rhombohedral bismuth orthoborate [R-3c] | r2SCAN+rVV10 | atomic volume 12.9 Å³/atom; vs measured: BiBO3 (P21/c): volume 13.07 Å³/atom (diffraction)
Ag2Bi2O3 [C2] | r2SCAN+rVV10 | atomic volume 17.4 Å³/atom
Ta5Ge [Pm] | r2SCAN | atomic volume 17.6 Å³/atom
β-plumbic oxide [P4_2/mnm] | r2SCAN | atomic volume 14.1 Å³/atom; vs measured: volume 13.88 Å³/atom (diffraction)
tetragonal titanium tungsten oxide (Ti2WO6) [P-42_1m] | r2SCAN+U | atomic volume 10.9 Å³/atom
orthorhombic cobalt rhodium germanide (CoRhGe) [Cmcm] | r2SCAN | atomic volume 13.1 Å³/atom
triclinic In2SiTe5 [P-1] | r2SCAN+rVV10 | atomic volume 36.3 Å³/atom
tetragonal MnCo2Ir intermetallic [P4mm] | r2SCAN | atomic volume 12.4 Å³/atom
Ba3Zn3N4 [Pmmm] | r2SCAN | atomic volume 20.2 Å³/atom
tetragonal manganese iron nitride (MnFeN2) [I-42d] | PBEsol | atomic volume 9.2 Å³/atom
triclinic Mn4O8H3 [P-1] | r2SCAN+U | atomic volume 8.6 Å³/atom
monoclinic nickel niobium oxide (Ni3NbO6) [P2/c] | r2SCAN+U | atomic volume 10.6 Å³/atom
tetragonal Mn2Pd intermetallic [I4/mmm] | r2SCAN | atomic volume 14.9 Å³/atom
triclinic WRu4Sr8TeO24 [P-1] | r2SCAN | atomic volume 12.8 Å³/atom
orthorhombic titanium sulfide (Ti2S) [Pnnm] | r2SCAN | atomic volume 14.6 Å³/atom; vs measured: volume 14.72 Å³/atom (diffraction)
cubic lanthanum rhenium oxide (La2Re3O9) [I23] | HSE06 | atomic volume 13.2 Å³/atom